Simulation summary

When half-Heusler MnNiSb [F-43m] is calculated with BEEF-vdW, the mean atomic volume is 17.7 Å3/atom. Measurements on it find a volume of 17.16 Å³/atom (diffraction). We ran revTPSS on iron(II) chromite [Fd-3m, #227] and found that its length of lattice vector a is 8.347 Å. In the lab, it shows a = 8.36 Å (spinel). When cubic barium difluoride is calculated with B3LYP, the mean atomic volume is 20.5 Å3/atom. Experimentally, BaF2 (Fm-3m) has a volume of 19.86 Å³/atom (diffraction). When caesium thiocyanate [Pnma, #62] is calculated with vdW-DF3-opt2, the E_form is -0.52 eV/atom. In experiments on CsSCN (Pnma), the formation enthalpy is -50 kcal/mol, or -0.542 eV/atom (298 K, thiocyanate).